First-principles data

C1 Ta1 Ti1 (No. 74) by AM05 → mean density of states in a window of roughly ±0.4 eV centred on EF 0.625 states/eV per atom
As1 I1 Mo1 (No. 62), +1% biaxial strain parallel to (001) by optB88-vdW → mean density of states in a window of roughly ±0.4 eV centred on EF 0.611 states/eV per atom
Bi1 Ga1 Mn2 Pt2 (No. 160), ferromagnetic by DFT (PBE) → mean density of states in a window of roughly ±0.4 eV centred on EF 0.602 states/eV per atom, spin polarization ratio near the Fermi energy -11.80 %, largest local spin magnetic moment μ_spin 3.904 μB
Si8 Ti3 V1 (No. 25) by DFT (PBEsol) → mean density of states in a window of roughly ±0.4 eV centred on EF 0.379 states/eV per atom
Mo2 Nb1 Re1 S8 (No. 187) by PBE+D3(BJ) → mean density of states in a window of roughly ±0.4 eV centred on EF 0.395 states/eV per atom, spin polarization ratio near the Fermi energy 8.98 %
Al6 C10 Hf3 Zr3 (No. 156), +4.5% (11-20) biaxial strain, out-of-plane dimension fixed by DFT (r2SCAN) → mean density of states in a window of roughly ±0.4 eV centred on EF 0.090 states/eV per atom, avg. in-plane stress (+ = tension) 18.64 GPa
Ge1 Sb7 Zr4 (No. 6), -1.6% biaxial strain parallel to (001) by DFT (LDA) → mean density of states in a window of roughly ±0.4 eV centred on EF 0.287 states/eV per atom
C7 Hf3 Nb2 Ti2 (No. 44), at 20 gigapascals by DFT (PBEsol) → mean density of states in a window of roughly ±0.4 eV centred on EF 0.235 states/eV per atom
Nb2 O8 Ru1 W1 (No. 47) by DFT (r2SCAN) → mean density of states in a window of roughly ±0.4 eV centred on EF 0.385 states/eV per atom
fcc Li by DFT (r2SCAN) → mean density of states in a window of roughly ±0.4 eV centred on EF 0.437 states/eV per atom
Cr1 O2 Pd1 (No. 12), +2% biaxial strain parallel to (001) by DFT (PBEsol) → mean density of states in a window of roughly ±0.4 eV centred on EF 0.314 states/eV per atom, largest local spin magnetic moment μ_spin 2.591 μB, strain-induced change in total energy 6.267 meV atom⁻¹, avg. in-plane stress (+ = tension) 4.843 GPa; vs experimental value: Cr1 O2 Pd1 (R-3m): ordered moment 2.2 μB (for Cr, at 2 K, by neutron diffraction, on a single crystal)
Fe1 Ga4 (No. 229) by DFT (PBE) (remark: doubtful) → mean density of states in a window of roughly ±0.4 eV centred on EF 0.781 states/eV per atom, highest zone-center phonon frequency of the computed cell 318.3 cm-1